orthorhombic Ba2SiO4 was studied in PBE, where its a-axis length equals 7.551 angstrom, its cell parameter along the b axis equals 5.861 angstrom and its cell length c equals 10.384 angstrom. When Ba2SiO4 (Pnma) is measured, a = 7.513, b = 5.772, c = 10.225 Å (diffraction, on the paper's own axes). IrGe (Pnma) was studied in PBE0, where its a-axis length equals 5.618 angstrom, its cell parameter along the b axis equals 3.436 angstrom and its cell length c equals 6.365 angstrom. Measurements on it find a = 5.6, b = 3.494, c = 6.287 Å (295 K, powder X-ray diffraction, on the paper's own axes). CsLiSO4 (Pnma, No. 62) was studied in r2SCAN0, where its atomic volume equals 15.9 Å^3/atom. Measurements on it find a volume of 16.25 Å³/atom (diffraction). Within r²SCAN, KOs2O6 (Fd-3m, No. 227) is found to have a formation energy per atom of -1.32 eV atom⁻¹. Within revPBE, α-Ti3AlC2 is found to have an atomic volume of 12.9 Å^3/atom. defect chalcopyrite ZnGa2S4 was studied in LAK, where its atomic volume equals 21.7 Å^3/atom. TlPbI3 (Cmcm, No. 63) was studied in LDA, where its formation energy per atom equals -0.57 eV atom⁻¹. seligmannite (PbCuAsS3) was studied in r²SCAN, where its atomic volume equals 23.2 Å^3/atom. In experiments on it, the volume is 22.44 Å³/atom (diffraction).